## α-germanium(IV) nitride
GGA-PBE results
electron effective mass: 0.24 m_e

## Ti2Ru4IrAl3 (space group P4mm), -1.6% biaxial strain in the (001) plane
GGA-PBEsol results
lattice constant a: 2.967 Å
lattice constant c: 15.16 Å
density: 9.619 g/cm³
mean distance to the nearest neighbour: 2.570 Å
shortest distance from Ru to its first shell of neighbours: 2.545 Å
longest distance from Ru to its first shell of neighbours: 2.608 Å

## In2Ga3PSb4 (space group R3m), -3% biaxial (10-10) strain at constant perpendicular cell length
GGA-PBE results
mean distance to the nearest neighbour: 2.589 Å
shortest distance from P to its first shell of neighbours: 2.349 Å
longest distance from P to its first shell of neighbours: 2.616 Å

## ScZnTlC2 (space group P-4m2), at 15 gigapascals
LAK results
remark: doubtful
density of states within about 0.2 eV of the Fermi level: 0.041 states/eV per atom

## YNiBi (space group F-43m), using the YPtBi cell parameters
GGA-PBE results
lowest optical phonon at the zone centre (negative if imaginary): 106.8 cm⁻¹

## HfOs (space group Pm-3m)
GGA-PBEsol results
volume: 16.7 Å³/atom
expt.: volume 16.99 Å³/atom (diffraction)

## monoclinic ZrO2 (space group P21/c), +1.6% biaxial strain in the (010) plane
rigid-ion Morse (force field) results
energy relative to the unstrained cell: 3.324 meV/atom
mean in-plane stress, positive in tension: 2.587 GPa

## ZrNbSi2 (space group Pmc21)
GGA-PBEsol results
density of states within about 0.2 eV of the Fermi level: 0.462 states/eV per atom

## MnFe2 (space group Fmmm), -4.5% biaxial strain in the (001) plane
GGA-PBEsol results
longest distance from Mn to its first shell of neighbours: 2.429 Å
strain normal to the (001) plane: 3.116 %

## wurtzite silicon carbide, uniaxial [11-20] strain of -1.5%
r²SCAN results
calculated smallest direct gap: 4.483 eV
expt.: unstrained SiC (3C, F-43m): smallest direct gap 6.0 eV (298 K)

## thortveitite-type zinc pyrovanadate, at 12 gigapascals
GGA-PBE results
hole mass (harmonic mean over directions): 2.371 m_e

## SiO2 (space group P6322), at 4 GPa
GGA-PBE results
remark: without LO-TO splitting
highest zone-center phonon: 1274 cm-1
expt.: SiO2 (rutile (stishovite), P42/mnm) at ambient pressure: highest zone-centre phonon 967 cm⁻¹ (Raman scattering)